DFT results

DFT (PBEsol) predicts that Cr4MoCAs4 in P3m1, trigonal (lattice fixed to that of W4MoCAs4) has a mean distance to the nearest neighbour of 2.401 Å and a mean distance from the Cr site to its first shell of neighbours of 2.500 Å.
Experimentally, Ni2MnSn (Fm-3m) has a formation enthalpy of -119 kJ/mol (give or take 0.03, by high-temperature direct reaction calorimetry). DFT (PBEsol) predicts that Heusler Ni2MnSn has a formation energy of -0.16 eV per atom.
r2SCAN meta-GGA predicts that HfTiN in Pmn21, orthorhombic (+0.8% uniaxial strain parallel to [010]) has a density of states within about 0.2 eV of the Fermi level of 0.428 states/eV per atom, an energy relative to the unstrained cell of 0.486 meV/atom and a uniaxial stress, positive in tension of 1.016 GPa.
DFT (PBEsol) gives Li3AuH4O4 in Cm, monoclinic a mean distance from the Li site to its 10 nearest neighbours of 2.269 Å.
DFT (PBEsol) gives Zr3Si3P8 in P-6, hexagonal a calculated band gap of 0.00 eV.
PET-MAD-S 1.6+D3(BJ) (machine-learned potential) predicts that Ga4TeSeS2 in P3m1, trigonal has a lowest optical phonon at the zone centre (negative if imaginary) of 21.06 cm⁻¹.
DFT (PBE) gives Mg2ZrTiO6 in P4/mmm a volume of 12.6 Å³ per atom.
DFT (PBE) predicts that Ag6ZnSi in Pmm2, orthorhombic (biaxially strained by +2.25% in the (001) plane, cell otherwise fixed) has a density of states within about 0.2 eV of the Fermi level of 0.260 states/eV per atom, an energy relative to the unstrained cell of 10.45 meV/atom and a mean in-plane stress, positive in tension of 4.027 GPa.
DFT (PBE) gives SmMn16Co12 in I-43m a lattice constant a of 8.746 Å.
As measured, unstrained Ge2N2O (Cmc21) has a volume of 13.68 Å³/atom (diffraction). DFT (PBE) gives Ge2N2O in Cmc21, orthorhombic (+1% biaxial strain parallel to (001)) a volume of 14.6 Å³ per atom.
Experimentally, InN (F-43m) has a highest zone-centre phonon of 457 cm⁻¹ (film, Raman scattering). DFT (PBE) gives wurtzite indium mononitride in P63mc, hexagonal (+1.5% uniaxial strain parallel to [0001]) (remark: without LO-TO splitting) a highest zone-center phonon frequency of 533 cm⁻¹.
DFT (PBE) predicts that Pt2Ni2GeSi3 in Pm, monoclinic has a lattice constant a of 5.449 Å, a lattice constant b of 3.507 Å, a lattice constant c of 5.936 Å, a density of 9.728 g/cm³, a mean distance to the nearest neighbour of 2.350 Å and a β of the conventional cell of 90.37 °.
PET-OMat-S (machine-learned potential) predicts that Co4InAlB4 in Cmmm, orthorhombic has a shear modulus (Hill average) of 72.30 GPa, a Young's modulus (Hill average) of 192.6 GPa, a Poisson's ratio (Hill average) of 0.332, a longitudinal speed of sound in a polycrystal of 6.319 km/s, a transverse speed of sound in a polycrystal of 3.172 km/s and an elastic Debye temperature of 496.3 K.
DFT (PBE) gives Li4SiCO6 in C2, monoclinic a lattice constant a of 5.564 Å, a lattice constant b of 9.392 Å, a lattice constant c of 5.344 Å, a density of 2.132 g/cm³, a mean distance to the nearest neighbour of 1.622 Å and a β of the conventional cell of 113.9 °.
MACE-MPA-0 (machine-learned potential) gives Na3AsS4 (sodium tetrathioarsenate) in P-421c, tetragonal (+1.2% biaxial strain parallel to (100)) an energy relative to the unstrained cell of 0.922 meV/atom and a mean in-plane stress, positive in tension of 0.533 GPa.
RPBE predicts that PbZnS2 in R-3m, rhombohedral (remark: doubtful: the gap is so narrow that the bands may be inverted) has a hole mass (harmonic mean over directions) of 0.324 m_e.
PBE+U gives Gd6Pt2Ga in Immm a formation energy of -0.66 eV per atom.
EAM (force field) gives Cu3Co5 in Pmm2, orthorhombic (remark: without LO-TO splitting) a highest zone-center phonon frequency of 303 cm⁻¹.
rev-vdW-DF2 predicts that PbSnCTe in R3m, rhombohedral (+2% uniaxial strain parallel to [11-20]) has a volume of 25.3 Å³ per atom.
MACE-MPA-0 (machine-learned potential) predicts that MnSnN2 in C2/m, monoclinic (+0.8% biaxial strain parallel to (010)) has an energy relative to the unstrained cell of 0.812 meV/atom and a mean in-plane stress, positive in tension of 1.339 GPa.
In experiments on Fe3Sn (P63/mmc), the volume is 13.98 Å³/atom (diffraction). DFT (PBE) gives Fe3Sn in Fm-3m, cubic (spin-polarized, FM) a volume of 13.6 Å³ per atom.
DFT (PBEsol) predicts that NbVWS8 in Cm, monoclinic has a mean distance from the S site to its first shell of neighbours of 2.382 Å.
As measured, SbAs (R-3m) has a volume of 25.35 Å³/atom (diffraction). DFT (PBEsol) predicts that SbAs in P21/m has a volume of 26.1 Å³ per atom.
revPBE gives YHfC4 in Pmmm, orthorhombic (+0.5% biaxial strain parallel to (001)) a density of states within about 0.2 eV of the Fermi level of 0.203 states/eV per atom.